First-principles data

PBE run on monoclinic Na6NbO16Ta [No. 5] finished: volume per atom = 13.1 Å³ per atom
r²SCAN+rVV10 run on Pb2SO5 [C2/m], -3% uniaxial strain along [010] finished: volume per atom = 15.1 Å³ per atom; vs measured: unstrained Pb2SO5 (C2/m): volume = 15.61 Å³/atom (diffraction)
PBEsol run on cubic AuNb3 [No. 223], uniaxial strain ∥ [110]: +4.5% finished: volume per atom = 17.5 Å³ per atom; vs measured: unstrained AuNb3 (Pm-3n): volume = 17.56 Å³/atom (diffraction)
PBE run on tetragonal SSeZn2 [No. 115], under biaxial strain of +2% in the (001) plane finished: volume per atom = 22.0 Å³ per atom
PBE run on PbSnO3 [R32] finished: volume per atom = 15.4 Å³ per atom; vs measured: PbSnO3 (Fd-3m): volume = 15.39 Å³/atom (diffraction)
PBEsol run on rhombohedral BrFe2P [No. 160] finished: volume per atom = 17.7 Å³ per atom
PBE+D3(BJ) run on HfTiI8 [P2] finished: volume per atom = 38.0 Å³ per atom
rVV10 run on cubic GeTe finished: volume per atom = 28.3 Å³ per atom; vs measured: volume = 26.81 Å³/atom (diffraction)